First-principles data

Crystal; Symmetry; System; measured; Theory; Result
AlGeP; P3m1; silicon on the phosphorus site; -; the study of a defect (r2SCAN, against HSE06's band edges); energy of formation of the defect with the Fermi energy at the gap centre, in the growth limit that favours it 0.21 eV
C54 TiGe₂; -; -; volume = 15.97 Å³/atom (diffraction); r²SCAN; volume per atom 16 Å3/atom